Computed values

compound	space group	case	functional	result	lab value
Cs2AgBiCl6 double perovskite	Fm-3m	at 4 GPa	SevenNet-l3i5 (machine-learned potential)	volume 29.1 Å^3/atom	Cs2AgBiCl6 (Fm-3m) at ambient pressure: volume = 31.43 Å³/atom (293 K, diffraction)
zinc-blende ZnS	-	under 9 GPa	AM05	effective mass of electrons 0.19 m0	ZnS (zincblende, F-43m) at ambient pressure: electron mass = 0.34 m_e (average mass at zone centre)
WTa3C2	P3m1, No. 156	-	PET-MAD-S 1.6 (machine-learned potential)	softest optical mode frequency at q = 0 (negative if unstable) 52.37 cm-1	-
NiMo	Pm-3m	on the lattice of WMo	DFT (PBE)	net magnetic moment μ 0.00 Bohr magnetons per atom	-